Neutral interstitial Li in ordered AlSe0.875S0.125 [#8] (32-atom cell) was studied in r2SCAN+D4, where its calculated max. energy gap near E_F equals 1.516 eV and its calculated energy gap between occupied and unoccupied states equals 0.000 eV.

Within r2SCAN, Sn substituting for Bi in a sheet of BiSbS3 (1 in 4) (remark: doubtful: the moment doesn't fit the electron count, so bands are partly filled on this k-mesh) is found to have a calculated max. energy gap near E_F of 0.347 eV and a calculated energy gap between occupied and unoccupied states of 0.000 eV.

Within PBE0@PBE, InGa3N4 [P3m1] is found to have a calculated max. energy gap near E_F of 2.388 eV and a calculated energy gap between occupied and unoccupied states of 2.388 eV. Experiment gives InGa3N4 (alloy, P63mc) a band gap of 2.55 eV (film, 105 nm, 295 K, optical transmission).

Within vdW-DF-C09, Zr3Ge3N8 [#5] is found to have a calculated max. energy gap near E_F of 1.551 eV and a calculated energy gap between occupied and unoccupied states of 1.551 eV.

BaSrTi2O6 [#6] was studied in revPBE, where its calculated max. energy gap near E_F equals 2.015 eV and its calculated energy gap between occupied and unoccupied states equals 2.015 eV. As measured, BaSrTi2O6 (alloy, Pm-3m) has a band gap of 3.46 eV (film, optical absorption edge).

Within PBE, CaPdBr6 [#148] is found to have a calculated max. energy gap near E_F of 0.725 eV and a calculated energy gap between occupied and unoccupied states of 0.725 eV.

Sn at the Ga position (site 3 of 3) in ordered In0.25Ga0.75Se [#156] (16.7% Sn) was studied in B3LYP, where its calculated max. energy gap near E_F equals 0.231 eV and its calculated energy gap between occupied and unoccupied states equals 0.000 eV.

Within PBE, P at the Se position (site 3 of 4) in ordered W0.75Mo0.25Se2 [#25] (1 in 16) is found to have a calculated max. energy gap near E_F of 0.462 eV and a calculated energy gap between occupied and unoccupied states of 0.000 eV.

In substituting for Cd in Mg2CdZnO4 [Amm2] (1 in 4) was studied in PBE, where its calculated max. energy gap near E_F equals 1.421 eV and its calculated energy gap between occupied and unoccupied states equals 0.000 eV.

Within MS2, a neutral missing Nb atom in KNbO3 [#6] (30-atom cell) is found to have a calculated max. energy gap near E_F of 1.767 eV and a calculated energy gap between occupied and unoccupied states of 0.437 eV.

SrLaGaO4 [#107] was studied in LDA, where its calculated max. energy gap near E_F equals 3.217 eV and its calculated energy gap between occupied and unoccupied states equals 3.217 eV.

FeCoF4 [Cmmm] was studied in HSE06, where its calculated max. energy gap near E_F equals 3.053 eV, its calculated energy gap between occupied and unoccupied states equals 3.053 eV and its maximum site-projected spin moment equals 3.731 μB.